Simulation summary

Crystal & Symmetry & Method & Result & observed \\
\hline
witherite (BaCO3) & Pnma & PBE0 & formation energy -2.38 eV per atom & formation enthalpy -1218.8 kJ/mol, or -2.5264 eV/atom (witherite, 298.15 K) \\
Fe$_{7}$C$_{3}$ & Pnma & RPBE & volume 9.3 Å³ per atom & volume 9.31 Å³/atom (diffraction) \\
NaH & Fm-3m & vdW-DF2 & theoretical least direct gap 4.95 eV & - \\
fergusonite LaNbO$_{4}$ & - & RPBE & static dielectric constant 19.1 & static permittivity 19.3 (powder, microwave dielectric measurement) \\
A15 Nb$_{3}$Pb & - & r²SCANh & volume 19.0 Å³ per atom & volume 18.96 Å³/atom (diffraction) \\
KI & Fm$\bar{3}$m & PBE & bulk modulus 11 GPa & bulk modulus 11.9 GPa \\
CaZn$_{2}$N$_{2}$ & P$\bar{3}$m1 & PBEsol & lattice constant a 3.424 Å; lattice constant c 5.942 Å & a = 3.464, c = 6.01 Å (powder X-ray diffraction) \\
CdTe & - & OFR2 & theoretical least direct gap 0.95 eV & band gap 1.5 eV (sphalerite, at Γ) \\
Eu & Im$\bar{3}$m & PBEsol & spin moment of Eu 7.03 μB & Eu (phase not stated): ordered moment 5.9 μB (for Eu, 4.2 K, neutron diffraction) \\
B20 MnSi & P213 & r²SCAN & formation energy -0.32 eV per atom & formation enthalpy -14.48 kcal/mol (298 K) \\
α-Li$_{3}$N & - & r²SCAN+rVV10 & lattice constant a 3.604 Å; lattice constant c 3.849 Å & a = 3.658, c = 3.882 Å (hexagonal) \\
CaTi2O4-type MgCr$_{2}$O$_{4}$ & - & r²SCAN0 & spin moment of Cr 2.42 μB & MgCr2O4 (phase not stated): ordered moment 2.63 μB (for Cr, 4.2 K) \\